Computed values

Within DFT (PBEsol), monoclinic lithium niobate (P21/c) (ε_[010] = +3%, uniaxial) is found to have a lattice constant a of 6.085 angstrom, a unit cell dimension b of 8.433 angstrom, a lattice parameter c of 9.353 angstrom, a theoretical density of 4.092 g/cm³, a mean NN distance of 1.907 angstrom and a d_min(Li–first shell) of 1.907 angstrom. Experimentally, unstrained LiNbO3 (R3c) has a density of 4700 kg/m³ (single crystal, trigonal 3m).
Within r2SCAN+D3(BJ), monoclinic W3NbS4Te4 (Pm) is found to have a lattice constant a of 6.132 angstrom, a unit cell dimension b of 3.301 angstrom, a lattice parameter c of 13.36 angstrom, a theoretical density of 7.880 g/cm³, a mean NN distance of 2.536 angstrom and a lattice parameter β (conventional cell) of 90.20 degrees.
tetragonal tantalum arsenide (I41md) ((001) biaxial strain, ε = -2.25%) was studied in DFT-LDA, where its lattice constant a equals 3.332 angstrom, its lattice parameter c equals 11.83 angstrom, its theoretical density equals 12.94 g/cm³, its mean NN distance equals 2.560 angstrom, its d_min(Ta–first shell) equals 2.560 angstrom and its longest Ta–neighbour distance in the first coordination sphere equals 2.569 angstrom. In experiments on unstrained TaAs (tetragonal I4_1md, I41md), a = 3.438, c = 11.648 Å (300 K, synchrotron powder XRD).
trigonal AlVC2 (aluminum vanadium carbide) (P3m1) ((0001) biaxial strain, ε = +2%) was studied in DFT (PBE), where its lattice constant a equals 3.447 angstrom, its lattice parameter c equals 9.041 angstrom, its theoretical density equals 3.640 g/cm³, its mean NN distance equals 1.964 angstrom, its d_min(Al–first shell) equals 1.996 angstrom and its longest Al–neighbour distance in the first coordination sphere equals 2.168 angstrom.
Within r2SCAN meta-GGA, monoclinic ZrTa3C4 (zirconium tantalum carbide) (C2/m) ((001) biaxial strain, ε = -0.5%) is found to have a lattice constant a of 10.05 angstrom, a unit cell dimension b of 4.503 angstrom, a lattice parameter c of 9.057 angstrom, a theoretical density of 12.35 g/cm³, a mean NN distance of 2.232 angstrom and a d_min(C–first shell) of 2.211 angstrom.
orthorhombic CoFe intermetallic (Pmm2) ((001) biaxial strain, ε = -2%) was studied in DFT (PBEsol), where its lattice constant a equals 2.727 angstrom, its unit cell dimension b equals 3.874 angstrom, its lattice parameter c equals 8.021 angstrom, its theoretical density equals 8.996 g/cm³, its mean NN distance equals 2.369 angstrom and its d_min(Co–first shell) equals 2.369 angstrom. Experiment gives unstrained CoFe (wairauite, Pm-3m) a density of 8.23 g/cm³ (calculated from X-ray cell).
tetragonal LuNi9Hg2 intermetallic (P4/mbm) was studied in DFT (PBE), where its lattice constant a equals 8.200 angstrom and its lattice parameter c equals 4.829 angstrom.
trigonal SbB2As3 (P-3m1) was studied in PBE+D3(BJ), where its lattice constant a equals 3.355 angstrom, its lattice parameter c equals 21.53 angstrom, its theoretical density equals 5.828 g/cm³ and its mean NN distance equals 2.105 angstrom.
rhombohedral K2TaNbO6 (potassium tantalum niobium oxide) (R3m) ((0001) biaxial strain, ε = +2.25%) was studied in DFT (PBE), where its lattice constant a equals 5.844 angstrom, its lattice parameter c equals 13.90 angstrom, its theoretical density equals 5.428 g/cm³, its mean NN distance equals 2.091 angstrom, its d_min(O–first shell) equals 1.912 angstrom and its longest O–neighbour distance in the first coordination sphere equals 2.190 angstrom.
Within DFT (PBEsol), InGaAlSb3 (Imm2) is found to have a lattice constant a of 4.434 angstrom, a unit cell dimension b of 4.442 angstrom, a lattice parameter c of 18.70 angstrom, a theoretical density of 5.202 g/cm³, a mean NN distance of 2.690 angstrom and a d_min(Ga–first shell) of 2.664 angstrom.
Within DFT (PBEsol), rhombohedral CeB3C3 (R3m) ((0001) biaxial strain, ε = -1.5%) is found to have a lattice constant a of 5.933 angstrom, a lattice parameter c of 6.387 angstrom, a theoretical density of 5.336 g/cm³, a mean NN distance of 1.661 angstrom, a d_min(B–first shell) of 1.526 angstrom and a longest B–neighbour distance in the first coordination sphere of 1.595 angstrom.
orthorhombic HfVTi2O8 (hafnium vanadium titanium oxide) (Cmmm) (ε_[100] = -0.8%, uniaxial) was studied in DFT (PBEsol), where its lattice constant a equals 6.485 angstrom, its unit cell dimension b equals 6.554 angstrom, its lattice parameter c equals 5.991 angstrom, its theoretical density equals 5.910 g/cm³, its mean NN distance equals 1.940 angstrom and its d_min(O–first shell) equals 1.895 angstrom.
orthorhombic HfVNbN3 (hafnium vanadium niobium nitride) (Imm2) (under 16 GPa) was studied in DFT (PBEsol), where its lattice constant a equals 3.006 angstrom, its unit cell dimension b equals 4.264 angstrom, its lattice parameter c equals 9.143 angstrom, its theoretical density equals 10.32 g/cm³, its mean NN distance equals 2.088 angstrom and its ⟨d_NN⟩ (V site, 6-fold coordination) equals 2.117 angstrom.
monoclinic In8P3As2Sb3 (Pm) ((100) biaxial strain, ε = -1.5%) was studied in DFT (PBEsol), where its lattice constant a equals 7.611 angstrom, its unit cell dimension b equals 8.587 angstrom, its lattice parameter c equals 7.455 angstrom, its theoretical density equals 5.498 g/cm³, its mean NN distance equals 2.595 angstrom and its d_min(In–first shell) equals 2.521 angstrom.
Within r2SCAN meta-GGA, orthorhombic Ti8CN7 (Cmmm) ((001) biaxial strain, ε = +2%) is found to have a lattice constant a of 6.130 angstrom, a unit cell dimension b of 12.27 angstrom, a lattice parameter c of 4.215 angstrom, a theoretical density of 5.165 g/cm³, a mean NN distance of 2.108 angstrom and a d_min(C–first shell) of 2.107 angstrom.
rhombohedral HfCuTeSe (R3m) (under 8 GPa) was studied in DFT (PBEsol), where its lattice constant a equals 3.579 angstrom, its lattice parameter c equals 20.23 angstrom, its theoretical density equals 9.959 g/cm³, its mean NN distance equals 2.582 angstrom and its ⟨d_NN⟩ (Cu site, 6-fold coordination) equals 2.596 angstrom.